First-principles data

Ba4BiSe2 (I41/amd), Y(Ba) defect, 1 in 16
functional: PBEsol
substitutional energy: 1.01 eV

zirconium disilicide(100) surface (Cmcm), 7.3 Å film
functional: HSE12s
remark: doubtful: it includes the strain energy of another functional's geometry
E_surf: 2.14 J/m2

CdGa2SnAs4 (I-42m), Bi(Sn) defect, 1 in 5
functional: r²SCAN+rVV10
remark: doubtful: it includes the strain energy of another functional's geometry
substitutional energy: 1.33 eV

PtPd2Au (R-3m)
functional: PET-OMAD-S (machine-learned potential)
ΔH_f: -0.04 eV atom⁻¹

MnAsS4 (C2/m), two-dimensional crystal, 1 layer
functional: r²SCAN+rVV10
average nearest-neighbor distance: 2.337 Å
height difference Δz between the highest and lowest atoms: 2.728 Å
a: 3.384 Å
unit-cell edge length b: 5.928 Å

ordered Sn0.1Si0.9 (I-4), Sn(i)^× defect, 30-atom cell, Sn-rich
functional: r2SCAN
defect formation enthalpy ΔH_f: 4.84 eV

CsAg2Cl3 (Cmcm)
functional: SevenNet-l3i5 (machine-learned potential)
mean atomic volume: 33.7 Å³ per atom

Zr2Pd9Zn (P4/mmm), Sc(Zr) defect, 1 in 4
functional: r2SCAN
a: 3.980 Å
c-axis lattice parameter: 11.73 Å
mean dopant-site bond length (CN = 12): 2.812 Å
relative change in volume per atom: -0.383 %

Ag6Zn6Sn (C2/m)
functional: PBEsol
N(E) within ~0.4 eV of E_F: 0.268 states/eV per atom

Zr3RhCu2Al3 (P31m), neutral B interstitial, 27-atom cell
functional: r2SCAN
displacement d_max of the most displaced host atom: 0.273 Å

wurtz-stannite AgCd2GaS4, Bi(S) defect (site 3 of 3), 1 in 16
functional: optB86b-vdW
computed E_gap (HOMO-LUMO): 0.181 eV

Bi2SSeI2, Te(I) defect (site 2 of 2) in a sheet, 1 in 12
functional: HSE06
remark: doubtful
electron affinity χ: 5.88 eV

NaHgF3 (R3c)
functional: PET-MAD-S 1.6 (machine-learned potential)
ΔH_f: -2.15 eV atom⁻¹

LuVO4 (P2/c), (001) surface, 5.1 Å film
functional: HSE06
computed minimum vertical band gap: 4.589 eV
measured: bulk LuVO4 (I41/amd): band gap = 3.79 eV (normal-incidence reflectance maximum)

SrLaAs2O8 (I-4), Si substituting for As (site 1 of 2), 1 in 4
functional: HSE06
remark: doubtful: it includes the strain energy of another functional's geometry
substitutional energy: -1.55 eV

Sc4Rh7Ge6 (Im-3m), Ga(Ge) defect, 1 in 12
functional: HSE06
N(E) within ~0.4 eV of E_F: 0.340 states/eV per atom

PtAg2Cu3 (Pmmm), Li substituting for Ag, 1 in 12
functional: r2SCAN
substitutional energy: -0.88 eV

La2Zn4SnGe3 (C222), In(Ge) defect (4-fold site), 1 in 9
functional: optPBE-vdW
N(E) within ~0.4 eV of E_F: 0.413 states/eV per atom

K2CuO2, (110) film, about 11 Å thick (on the ordered crystal's own axes), with Hg for the outermost Cu
functional: HSE06
ionization potential: 4.92 eV

chalcopyrite ZnSnP2 (I-42d), Ni substituting for Sn, 1 in 10
functional: GAM
computed largest spacing between adjacent energy levels near the Fermi level: 0.797 eV
computed E_gap (HOMO-LUMO): 0.000 eV
measured: undoped ZnSnP2 (I-42d): band gap = 1.66 eV

CaNiAgGe (P4/nmm)
functional: PBEsol
remark: without LO-TO splitting
ω_max(Γ): 263 cm-1

Sr2Zn3O5(010) surface (Immm), 8.4 Å film
functional: vdW-DF3-opt1
computed minimum vertical band gap: 1.649 eV

ZnCd3Hg2O6 (Cm)
functional: r2SCAN
mean atomic volume: 14.3 Å³ per atom

YbCuAs2(100) surface (P4/nmm), 3.9 Å film
functional: HSE06
computed electronic band gap: 0.00 eV